At the r2SCAN+rVV10 level, antifluorite silver telluride shows a volume of 24.5 Å³/atom. As measured, Ag2Te (P21/c) has a volume of 22.58 Å³/atom (295 K, diffraction). According to DFT-r2SCAN, monoclinic In3GaN4 (space group Pm) has a volume of 14.5 Å³/atom.